DFT results

Experiment gives MgAl2O4 (Fd-3m) a highest zone-centre phonon of 768 cm⁻¹ (cubic spinel, single crystal, confocal Raman). normal spinel magnesium aluminate was studied in r2SCAN+D3 (remark: without LO-TO splitting), where its highest optical phonon frequency at Γ equals 778 cm⁻¹.
Within r2SCAN+D4, cubic Cs$_{2}$SnI$_{6}$ (cesium hexaiodostannate) (Fm$\bar{3}$m) (remark: without LO-TO splitting) is found to have a highest optical phonon frequency at Γ of 160 cm⁻¹.
Experimentally, LiCoO2 (R-3m) has a highest zone-centre phonon of 595 cm⁻¹ (rhombohedral layered, Raman spectroscopy). Within vdW-DF3-opt2, O3-LCO (remark: without LO-TO splitting) is found to have a highest optical phonon frequency at Γ of 580 cm⁻¹.
Within MS2, tetragonal bismuth oxide iodide (P4/nmm) (remark: without LO-TO splitting) is found to have a highest optical phonon frequency at Γ of 448 cm⁻¹.
Within r²SCAN, Cu2SnS3 (Cc) (remark: without LO-TO splitting) is found to have a highest optical phonon frequency at Γ of 354 cm⁻¹.
Measurements on CuGaS2 (I-42d) find a highest zone-centre phonon of 372 cm⁻¹ (chalcopyrite, Raman spectroscopy). chalcopyrite CuGaS2 (I-42d) was studied in r²SCAN (remark: without LO-TO splitting), where its highest optical phonon frequency at Γ equals 361 cm⁻¹.
Experiment gives Ag2MoO4 (Fd-3m) a highest zone-centre phonon of 873 cm⁻¹ (powder, micro-Raman). Within revPBE, Ag2MoO4 (Fd-3m) (remark: without LO-TO splitting) is found to have a highest optical phonon frequency at Γ of 830 cm⁻¹.
Experimentally, SrSe (Fm-3m) has a zone-centre TO phonon of 141 cm⁻¹. rock-salt SrSe (Fm-3m) was studied in HSEsol (remark: without LO-TO splitting), where its highest optical phonon frequency at Γ equals 140 cm⁻¹.
Measurements on TlBr (Pm-3m) find a zone-centre TO phonon of 43 cm⁻¹ (table mostly at 300 K). Within r2SCAN+rVV10, CsCl-type TlBr (Pm-3m) (remark: without LO-TO splitting) is found to have a highest optical phonon frequency at Γ of 45 cm⁻¹.
In the lab, MgO (Fm-3m) shows a highest zone-centre phonon of 401 cm⁻¹ (rocksalt, powder, IR absorption). Within DFT-LDA, rock-salt magnesium oxide (remark: without LO-TO splitting) is found to have a highest optical phonon frequency at Γ of 408 cm⁻¹.
Measurements on ZnCo2O4 (spinel, Fd-3m) find a highest zone-centre phonon of 686.31 cm⁻¹ (A1g, Raman-active modes only, cation-disordered electrodeposited film). cubic ZnCo$_{2}$O$_{4}$ (zinc cobaltite) (Fd$\bar{3}$m) was studied in PBEsol, harmonic, on the crystal relaxed again in that (remark: without LO-TO splitting), where its highest optical phonon frequency at Γ equals 698 cm⁻¹.
When BN (F-43m) is measured, the highest zone-centre phonon is 1054 cm⁻¹. Within AM05, zinc-blende boron nitride (remark: without LO-TO splitting) is found to have a highest optical phonon frequency at Γ of 1049 cm⁻¹.
Experimentally, NaCl (Fm-3m) has a highest zone-centre phonon of 164 cm⁻¹ (film, far-infrared transmission). rock-salt sodium chloride was studied in r2SCAN+D4 (remark: without LO-TO splitting), where its highest optical phonon frequency at Γ equals 178 cm⁻¹.
Measurements on BaSe (Fm-3m) find a highest zone-centre phonon of 100 cm⁻¹ (infrared reflection TO mode). Within DFT-LDA, B1 barium selenide (remark: without LO-TO splitting) is found to have a highest optical phonon frequency at Γ of 111 cm⁻¹.
Experimentally, Mg4Ta2O9 (P-3c1) has a highest zone-centre phonon of 823 cm⁻¹ (powder, 84 K, Raman scattering). corundum-type Mg$_{4}$Ta$_{2}$O$_{9}$ was studied in r2SCAN+D3 (remark: without LO-TO splitting), where its highest optical phonon frequency at Γ equals 825 cm⁻¹.
Measurements on WSe2 (P63/mmc) find a highest zone-centre phonon of 310 cm⁻¹ (resonant Raman scattering). 2H-WSe2 (P63/mmc) was studied in r2SCAN+D4 (remark: without LO-TO splitting), where its highest optical phonon frequency at Γ equals 310 cm⁻¹.